First-principles data

formula & space group & theory & result & experimental value \\
\hline
orthorhombic RbF3 & Ibam & r²SCAN+rVV10 & crystallographic density Dx 3.45 g/cm^3; ΔE vs. competing phases 18 meV atom⁻¹; cohesive energy 2.47 eV atom⁻¹ & - \\
tetragonal Li2SrCaN2 & P4mm & r²SCAN & volume per atom 13.2 A^3/atom & - \\
orthorhombic BaMgScF7 & Amm2 & r²SCAN & crystallographic density Dx 4.14 g/cm^3; ΔE vs. competing phases 54 meV atom⁻¹; cohesive energy 5.48 eV atom⁻¹ & - \\
monoclinic Sr3MgPt2 & P2_1/m & r²SCAN+rVV10 & volume per atom 27.1 A^3/atom & - \\
orthorhombic Ca2NiO4 & Pbam & r²SCAN+U & ΔHf -2.18 eV atom⁻¹ & - \\
Bi2HgSe2Cl4 & Pnnm & r²SCAN & volume per atom 27.6 A^3/atom & - \\
TaPt3 & Pm-3m & r²SCAN & volume per atom 15.7 A^3/atom & TaPt3 (Pmmn): volume 15.39 Å³/atom (diffraction) \\
monoclinic CaZrB2O6 & C2/m & r²SCAN+rVV10 & ΔHf -3.19 eV atom⁻¹ & - \\
orthorhombic Mg3AuAl2 & Pmma & GGA-PBEsol & net magnetic moment μ 0.00 Bohr magnetons per atom & - \\
hexagonal Na7Zn3Cl13 & P6_3 & r²SCAN & clamped-ion dielectric permittivity ε(∞) 2.39; lowest zone-center optical phonon frequency 10 1/cm; ω_max(Γ) with LO–TO splitting 341 1/cm; mean wavenumber of the polar vibrational modes 57 1/cm & - \\
rhombohedral Ca2PdTe & R-3m & r²SCAN, of the electrons alone, at long wavelengths & n_max − n_min 0.351; refractive index 3.571 & - \\
olivine-type NaLuSiO4 & - & r²SCAN & net magnetic moment μ 0.00 Bohr magnetons per atom & - \\
rhombohedral Tl2MgCl2 & R-3m & r²SCAN & energy width ΔE of the transparent range above the lowest plasmon resonance 0.31 eV; spectral bandwidth of optical hyperbolicity 2.67 eV; metric chroma (C*) 5; L* 79; a* (+ red, − green) 4; b* -3 & - \\
orthorhombic Rb7Au5O2 & Immm & HSE & calculated minimum vertical gap between the valence and conduction bands 1.67 eV & - \\
orthorhombic lithium aluminum disulfide (LiAlS2) & Pna2_1 & r²SCAN+rVV10 & crystallographic density Dx 2.07 g/cm^3; ΔE vs. competing phases -77 meV atom⁻¹; cohesive energy 4.35 eV atom⁻¹ & - \\
rhombohedral Zr2B2C & R-3m & GGA-PBEsol & electrical resistivity of a square nanowire 8 nm wide at 300 K 34.7 uOhm cm & - \\